Calculated properties

compound  symmetry  case  functional  remark  result  experiment
wurtzite GaN co-doped with Li (2.08% of cation sites) and Ti (4.17% of cation sites)  -  fully relaxed, single Ga45Ti2LiN48 SQS  r²SCAN  not checked against measurements  unit-cell parameter a 3.191 Å; lattice parameter c 5.182 Å  -
cubic zinc-blende Al0.83Sc0.17N with 8.33% of the cations substituted by Y  -  fully relaxed, single Al36Sc8Y4N48 SQS  r2SCAN+rVV10  not checked against measurements  unit-cell parameter a 4.520 Å  -
ZrO2:La (Pca2₁, La on 12.5% of cation sites, 3.12% of O sites vacant for charge balance), dopants filling adjacent (010) cation planes in turn  -  fully relaxed Zr28La4O62 supercell  LDA  not checked against measurements  unit-cell parameter a 5.232 Å; unit-cell edge b 5.103 Å; lattice parameter c 5.108 Å  -
rutile modification of TiO2  -  (111) film with in-plane lattice parameters fixed to those of IrO2, C2/m symmetry, ideal rutile axes ordered a ≤ b  r2SCAN+rVV10  not checked against measurements; its symmetry isn't settled  cell parameter a 4.549 Å; cell parameter along the b axis 4.549 Å; c 2.986 Å; volume per formula unit 30.88 Å³; max. cell-angle deviation from 90° 1.9 °  -
aluminum-doped wurtzite Zn0.67Mg0.33O (12.5% of the cation sites) with 6.25% compensating cation vacancies  -  fully relaxed, single Zn23Mg16Al6O48 SQS  LDA  not checked against measurements  unit-cell parameter a 3.193 Å; lattice parameter c 5.045 Å  -
rock-salt LuS  Fm-3m  -  RPBE  -  a-axis lattice constant 5.436 Å  a = 5.355 Å (NaCl type, 298 K)
rutile TiO2 with 1 Mg for Ti and 1 O vacancy in 8 formula units  -  lowest arrangement found, (101) film clamped to the lattice of MoO2, space group P1, the ideal rutile cell's axes  GGA-PBEsol  not checked against measurements; for one orientation of the dopants  cell parameter a 4.627 Å; cell parameter along the b axis 4.846 Å; c 2.944 Å; volume per formula unit 32.96 Å³; max. cell-angle deviation from 90° 2.2 °  -
rutile TiO2  -  (110) film strained 50% of the way to the lattice of RuO2, space group Cmm2, the ideal rutile cell's axes a ≤ b  GGA-PBEsol  not checked against measurements  cell parameter a 4.547 Å; cell parameter along the b axis 4.547 Å; c 3.016 Å; volume per formula unit 31.18 Å³; max. cell-angle deviation from 90° 0.4 °  -
zinc blende ZnO with uncompensated vacancies on 2.08% of the O sites  -  fully relaxed Zn48O47 supercell  LDA  not checked against measurements  unit-cell parameter a 4.475 Å  -
La3Ta2N6  I4/mmm  -  r²SCAN  -  a-axis lattice constant 4.069 Å; c 20.191 Å  a = 4.067, c = 20.451 Å (293 K, diffraction)
Ni  Fm-3m  -  RPBE  -  a-axis lattice constant 3.554 Å  a = 3.524 Å (fcc)
zinc blende Al0.75Sc0.25N with Ge on 12.5% of the cation sites and compensating vacancies on 4.17% of the cation sites  -  stress-free, one quasi-random Al28Sc12Ge6N48 cell  r2SCAN+rVV10  not checked against measurements  unit-cell parameter a 4.507 Å  -
Au3Cd  Pm-3m  -  GGA-PBEsol  -  a-axis lattice constant 4.1203 Å  -
orthorhombic ScRuSi  -  -  GGA-PBEsol  -  a-axis lattice constant 6.585 Å; unit-cell edge length b 4.1374 Å; c 6.902 Å  a = 6.622, b = 4.1, c = 7.044 Å (orthorhombic Co2P-type (TiNiSi-type), 300 K, powder XRD, on the paper's own axes)
cubic rocksalt (B1) ZnO with 16.7% cadmium substitution on the cation sublattice  -  fully relaxed, single Zn40Cd8O48 SQS  r2SCAN+rVV10  not checked against measurements  unit-cell parameter a 4.336 Å  -
anatase TiO2 with 1 P for Ti and 1 N for O in 8 formula units  -  lowest arrangement found, stress-free, space group P1, the ideal anatase cell's axes a ≤ b  LDA  not checked against measurements  cell parameter a 3.667 Å; cell parameter along the b axis 3.786 Å; c 9.619 Å; volume per formula unit 33.39 Å³; max. cell-angle deviation from 90° 0.8 °  -